DFT results

Ti2Rh2Co2ZnAl (space group Imma) was studied in r2SCAN meta-GGA, where its formation enthalpy equals -0.68 eV per atom.
Within vdW-DF-C09, Al6CuIr2Ni (space group Amm2) (P = 5 GPa) is found to have a calculated electronic band gap of 0.00 eV.
ordered MgSi0.25Ge0.75P0.5As1.5 (space group P1) (+1.5% uniaxial deformation along [001], cell otherwise fixed) was studied in DFT (PBEsol), where its hole effective mass (harmonic mean over directions) equals 0.191 m0, its energy relative to the unstrained structure equals 1.587 meV/atom and its tension-positive uniaxial stress equals 1.474 GPa.
Within TM, PtU (space group Cmcm) (remark: doubtful: a label or description may not fit the structure that was computed) is found to have a total magnetic moment per atom of 0.54 μB per atom. In the lab, it shows a saturation moment per atom of 0.1 μB (CrB type, approximate, magnetization).
Within MS2, C4N4NiZn (space group P42/mcm) (P = 3 GPa) is found to have a conduction-band effective mass of 1.72 m0.
Within MACE-MPA-0 (machine-learned potential), Co5Ge3Pd (space group Amm2) is found to have a lowest optical-branch frequency at the BZ center (negative for an imaginary mode) of 83.85 cm^-1.
Within PBEsol+DMFT, CuV2Se4 (space group C2/m) is found to have a largest paramagnetic-state d-shell local moment at long times of 0.826 μB, a largest equal-time local magnetic moment of any d shell of 1.997 μB and a quasi-particle mass in units of the bare band mass of 1.776.
Within r2SCAN meta-GGA, CuPt4RhTi6 (space group Fmmm) is found to have a V/N of 15.0 Å³/atom.
CoHfMnPt (space group Pmmm) was studied in DFT (PBEsol), where its unit-cell parameter a equals 3.660 Å, its cell length b equals 3.868 Å, its unit cell dimension c equals 4.045 Å, its density equals 14.13 g/cm³, its mean nearest-neighbour (NN) spacing equals 2.662 Å and its smallest first-neighbour distance of manganese equals 2.662 Å.
Within r2SCAN meta-GGA, MgCd3Zn2Se6 (space group Cm) (-1% biaxial strain in the (001) plane) is found to have a calculated electronic band gap of 1.47 eV.
ErRbS2 (space group P63/mmc) was studied in DFT (PBEsol), where its total magnetic moment per atom equals 0.75 μB per atom.
Within DFT (PBEsol), ordered Si1.5Ge0.5C (space group Cm) is found to have a N(E) within ~0.4 eV of E_F of 0.137 states/eV per atom.
Within ωB97X, GePdS3 (space group C2/m) is found to have a calculated direct band gap of 7.294 eV and a median optical transition energy of 11.67 eV.
Mn3Si (trimanganese silicide) (space group P63/mmc) was studied in MACE-MPA-0 (machine-learned potential) (remark: not the ground state), where its bulk modulus B equals 154 GPa.
Ag2AlBa (space group Cmcm) was studied in DFT (PBEsol), where its N(E) within ~0.2 eV of E_F equals 0.646 states/eV per atom.
Within r2SCAN-L, ZrSe3 (zirconium triselenide) (space group P21/m) (+2% biaxial strain parallel to (001)) is found to have a median optical transition energy of 4.099 eV.
hcp Ni (space group P63/mmc) was studied in r2SCAN+rVV10, where its energy relative to fcc equals 43.60 meV/atom, its Voigt-Reuss-Hill Poisson ratio ν_VRH equals 0.310, its polycrystalline longitudinal elastic wave velocity v_l equals 5.990 km/s, its polycrystalline transverse sound velocity equals 3.141 km/s and its Debye characteristic temperature from elastic data equals 478.0 K. In the lab, Ni (Fm-3m) shows a Poisson's ratio of 0.31 (293 K), a longitudinal speed of sound of 5850 m/s, a transverse speed of sound of 2929 m/s (293 K, unmagnetized, soft) and a Debye temperature of 441 K (calorimetric, limit at 0 K).
GaSe (gallium(II) selenide) (space group Fm-3m) was studied in HSE06 hybrid DFT, where its V/N equals 20.6 Å³/atom. Measurements on GaSe (P63/mmc) find a volume of 24.13 Å³/atom (diffraction).
KLiWO4 (potassium lithium tungstate) (space group I-4) was studied in PET-OMAD-S (machine-learned potential), where its V/N equals 18.9 Å³/atom.
AgAlCuPt (space group Pmmm) was studied in r2SCAN meta-GGA, where its formation enthalpy equals -0.37 eV per atom.
Ag2CdGeS3Te (space group Pm) was studied in DFT (PBEsol), where its V/N equals 24.3 Å³/atom.
Within DFT (PBEsol), Ag2SiO3 (silver metasilicate) (space group P212121) (+1.5% (001) biaxial strain, out-of-plane dimension fixed) is found to have a hole effective mass (harmonic mean over directions) of 1.691 m0, an energy relative to the unstrained structure of 3.334 meV/atom and a half-trace of the in-plane stress tensor (compression negative) of 2.996 GPa.
Na4Cu2PSb (space group Amm2) was studied in evGW@r2SCAN, where its calculated direct band gap equals 1.179 eV.
Within r2SCAN meta-GGA, BiLuO2 (space group R-3m) (under uniaxial strain of -0.75% in the [0001] direction) is found to have an average lateral strain of 0.180 %.
Within LAK, Al3NiPt2 (space group Fmmm) is found to have a formation enthalpy of -0.67 eV per atom.
Within mBJ, AgAu3Bi4O8 (space group Imm2) is found to have a conduction-band effective mass of 0.46 m0.
Within r2SCANh, C6H5FN2 (space group P-1) (P = 3 GPa) is found to have a calculated direct band gap of 4.292 eV.
AgCMnSc2 (space group P4/mmm) (sheared by +1.5% between the [001] and [110] axes) was studied in r2SCAN meta-GGA, where its reflectance (589 nm) equals 38.70 %, its real part of the complex refractive index at 589 nm equals 2.582, its Im(ñ) at 589 nm equals 2.005, its real part of the complex refractive index at 193 nm equals 1.542 and its Im(ñ) at 193 nm equals 1.878.
CN2Ti3W (space group Imm2) was studied in r2SCAN meta-GGA, where its formation enthalpy equals -1.22 eV per atom.
Within DFT (PBEsol), MnFeCo4Ga2 (space group R3m) (+1.2% biaxial strain in the (11-20) plane) is found to have a V/N of 11.4 Å³/atom.
antiperovskite CGaNi3 was studied in r2SCAN meta-GGA, where its Voigt-Reuss-Hill Poisson ratio ν_VRH equals 0.354, its polycrystalline longitudinal elastic wave velocity v_l equals 6.164 km/s, its polycrystalline transverse sound velocity equals 2.932 km/s and its Debye characteristic temperature from elastic data equals 448.3 K.
Within PET-OMAD-S+D3(BJ) (machine-learned potential), Pt2S8SnTi (space group C2/m) is found to have a Voigt–Reuss–Hill shear modulus of 28.86 GPa, a polycrystalline Young's modulus (Hill) of 72.95 GPa, a Voigt-Reuss-Hill Poisson ratio ν_VRH of 0.264, a polycrystalline longitudinal elastic wave velocity v_l of 3.893 km/s, a polycrystalline transverse sound velocity of 2.205 km/s and a Debye characteristic temperature from elastic data of 273.8 K.